DFT results

Formula  Space group  System  Functional  Remark  Result  measured
NaAuZnO2  No. 107  at 7.5 gigapascals  DFT-PBEsol  -  unit cell dimension a 3.276 Å; cell parameter along the c axis 12.06 Å; D_calc 8.147 g cm⁻³; mean nearest-neighbour (NN) spacing 1.971 Å; mean Au-site bond distance (CN = 5) 2.357 Å  -
tantalum(IV) sulfide (TaS2)  -  sheet, in-plane ε_xx = ε_yy = +3%  DFT-r2SCAN  -  electronic density of states near the Fermi level (within about 0.2 eV) 0.611 states/eV per atom; E_strain 20.48 meV/atom; mean in-plane stress (σ_xx + σ_yy)/2 (negative in compression) 3.234 N/m  -
Pb3GeO5  No. 140  -  SevenNet-l3i5 (machine-learned potential)  -  lowest ω_opt(Γ) (< 0 if imaginary) -147.6 cm⁻¹  -
W4S3Se5  No. 156  [0001] axis strained uniaxially by +1.5%  r2SCAN+D3(BJ)  -  ⟨ε_⊥⟩ -0.051 %  -
B2NP  No. 187  at 3 gigapascals  BLYP+D3(BJ)  -  CBM effective mass 0.12 mₑ  -
In3Ga2AlSb6  No. 5  -  AM05  -  computed bandgap 0.0 eV  -
Pb4SnSe4Te  No. 160  -0.75% isotropic strain within the (0001) plane  rev-vdW-DF2  -  volume per atom 30 Å^3/atom  -
ferroelectric orthorhombic zirconium oxide  -  [001] axis strained uniaxially by +1.5%  MACE-MPA-0 (machine-learned potential)  -  volume per atom 12 Å^3/atom  unstrained ZrO2 (Pca21): volume = 11.28 Å³/atom (diffraction)
lead metaantimonate (PbSb2O6)  No. 166  at 1.5 gigapascals  DFT-PBE  -  volumetric change -1.252 %  -
potassium metaphosphate (KPO3)  No. 160  at 2 gigapascals  MACE-MPA-0 (machine-learned potential)  -  VRH shear modulus G 7.43 GPa; Young's modulus (Voigt–Reuss–Hill average) 19.68 GPa; C11 50.28 GPa; C12 16.45 GPa; C13 8.59 GPa; C33 20.06 GPa  -
aluminium nitride (AlN)  -  -  DFT-r2SCAN  -  B_0 212 GPa  bulk modulus = 220 GPa (wurtzite)
BaSiCS  -  sheet  WC  doubtful  ionization energy 5.0 eV  -
wurtzite ZnSe  P63mc  -1.5% biaxial strain in the (0001) plane  DFT-PBE  -  volume per atom 24 Å^3/atom  unstrained ZnSe (P63mc): volume = 22.39 Å³/atom (diffraction)
Pb2NI  No. 166  -  DFT (LDA)  -  θ_D from the mean sound velocity 169.6 K  -
PSN (Pb2ScNbO6)  No. 38  -  RPBE  -  CBM effective mass 0.73 mₑ  -
CoCd  No. 187  lattice fixed to that of CoZn  SCAN  -  electronic density of states near the Fermi level (within about 0.2 eV) 0.780 states/eV per atom; average v_F 3.654 10⁵ m/s; electron spin polarization in an energy window around E_F -68.15 %; largest single-site spin moment (m_max) 1.607 μB  -
P-copper tungsten sulfide  -  +3% isotropic strain within the (001) plane  PBE0  -  computed lowest direct bandgap 3.279 eV  -
SnHfO3  No. 148  -1.5% isotropic strain within the (0001) plane  rev-vdW-DF2  -  computed lowest direct bandgap 3.240 eV  -
SrPbTi2O6  No. 25  applied [001]–[100] shear of +4.5%  HSEsol  -  computed lowest direct bandgap 3.592 eV  -
TiVS4  No. 164  -2.4% isotropic strain within the (0001) plane  PBE+D3(BJ)  -  electronic density of states near the Fermi level (within about 0.2 eV) 0.471 states/eV per atom; electron spin polarization in an energy window around E_F 5.07 %; largest single-site spin moment (m_max) 0.407 μB; average in-plane stress (σ_xx + σ_yy)/2 (tensile > 0) -4.126 GPa  -
hexagonal close-packed zinc metal  -  -  PBE+D3(BJ)  -  electronic density of states near the Fermi level (within about 0.2 eV) 0.187 states/eV per atom; average v_F 14.90 10⁵ m/s  -
Co2AgAl2  No. 139  -  DFT-PBE  -  E_f -0.2 eV per atom  -
HfTi3O8  No. 65  [010] axis strained uniaxially by +0.75%  DFT-PBEsol  -  distance from Ti to its farthest first-shell neighbor 2.031 Å  -
LaAgCu  No. 187  -  vdW-DF  -  volume per atom 24 Å^3/atom  -
TiNiGePb  Pmn21  -  DFT (LDA)  -  electronic density of states near the Fermi level (within about 0.2 eV) 0.417 states/eV per atom  -
ZnSn5O6  No. 99  -  rev-vdW-DF2  -  volume per atom 18 Å^3/atom  -
Co4HfNbSi4  No. 65  -  DFT-PBEsol  -  computed bandgap 0.0 eV  -
C3Sn  No. 160  -  DFT-PBE  -  volume per atom 11 Å^3/atom  -
lanthanum aluminum oxide (LaAlO3)  No. 63  -  MACE-MPA-0+D3(BJ) (machine-learned potential)  -  volume per atom 15 Å^3/atom  LaAlO3 (Pm-3m): volume = 11.11 Å³/atom (diffraction)
LaCo2GeSi  No. 107  -0.75% isotropic strain within the (110) plane  DFT-PBE  -  unit cell dimension a 4.013 Å; cell parameter along the c axis 10.26 Å; D_calc 7.185 g cm⁻³; mean nearest-neighbour (NN) spacing 2.469 Å; d_min(Ge–first shell) 2.368 Å; distance from Ge to its farthest first-shell neighbor 2.368 Å  -
In4Al2N3P3  No. 8  -  SCAN  -  electronic density of states near the Fermi level (within about 0.4 eV) 0.089 states/eV per atom  -
Ge2CN4  Aea2  on the lattice of Si2CN4  DFT-PBEsol  doubtful  computed lowest direct bandgap 3.649 eV  -